DFT results

formula	space group	system	method	volume [Å³ per atom]	lab value
InAgAu2Sn2	Immm	-	DFT (r2SCAN)	21.7	-
CuAu-ordered GaAlN2	P-4m2, no. 115	-1.5% equibiaxial strain in (110)	DFT-PBE	11.0	-
pilsenite (Bi4Te3)	R-3m, no. 166	-	PBE+D3(BJ)	33.8	volume = 34.22 Å³/atom (diffraction)
Ti3Al5	P4/mmm, no. 123	-	PET-OMAD-S (machine-learned potential)	15.6	-
Li2PbHfSe4	Pmm2, no. 25	-	WC	22.9	-
Hf4SSe7	Cm, no. 8	-	PBE+D3(BJ)	23.9	-
AgCrSe2	R3m, no. 160	-3% equibiaxial strain in (11-20)	PET-OMat-S (machine-learned potential)	20.9	unstrained AgCrSe2 (R3m): volume = 20.74 Å³/atom (300 K, diffraction)
MgCdHg8Se10	P3m1	-	DFT (r2SCAN)	29.3	-
SnSi3S8	C2	-	DFT-PBE	24.9	-
TiAgSi2	P4/nmm, no. 129	-	DFT-PBEsol	14.9	-
MgIn2GeO6	P-6m2	at 4 GPa	DFT (LDA)	11.3	-
Pb3CdSe4	C2/m	+1.5% biaxial strain in the (100) plane	GFN1-xTB (tight binding)	25.9	-
cubic BaTiO3	Pm-3m, no. 221	-3% [111] uniaxial strain	rigid-ion Morse (force field)	12.6	unstrained BaTiO3 (Pm-3m): volume = 12.87 Å³/atom (diffraction)
PbSi	I-4m2	-	PET-OMAD-S (machine-learned potential)	23.6	-
HfNiGe	F-43m, no. 216	-2% equibiaxial strain in (001)	MACE-MPA-0+D3(BJ) (machine-learned potential)	16.0	-
MoP	P63/mmc, no. 194	-	DFT-PBE	17.8	MoP (P-6m2): volume = 14.35 Å³/atom (diffraction)
Zr2CO	Fd-3m, no. 227	-	DFT-PBE	12.7	-
Na3VP2O8	C2/c, no. 15	-	PBE+U	11.8	-
MgHg2Zn2O5	C2/m	-	DFT-PBE	12.2	-
Mn2AlB2 MAB phase	Cmmm, no. 65	spin-unpolarized	DFT-PBE	9.0	Mn2AlB2 (Cmmm): volume = 9.35 Å³/atom (diffraction)
HgZnTe2	P3m1	-	DFT-PBEsol	31.2	-
TaNbO5	Pm, no. 6	at 12 gigapascals	DFT (LDA)	11.5	-
GaAl2P3	Cm, no. 8	-	DFT-PBE	20.9	-
4H-Cu	-	-	TPSS	11.4	Cu (Fm-3m): volume = 11.81 Å³/atom (diffraction)
HfWO5	I4mm	at 20 GPa	PBE+SOC	14.2	-
BiSb3Te6	R3m, no. 160	-	revPBE+D3	33.6	-
HfTiS4	Pc, no. 7	-	DFT-PBEsol	18.0	-
BaAgNi2F7	Imma, no. 74	-	PBE+U	14.7	-
WNb3	P4/mmm	-0.8% biaxial strain in the (100) plane	revPBE	17.7	-
InGa5PAs5	Cm, no. 8	+1.5% equibiaxial strain in (010)	GFN1-xTB (tight binding)	24.4	-
HfZr	P-6m2, no. 187	at 3 gigapascals	DFT (r2SCAN)	22.3	-
Ta3Mn4C7	Cmcm, no. 63	-	DFT-PBE	9.8	-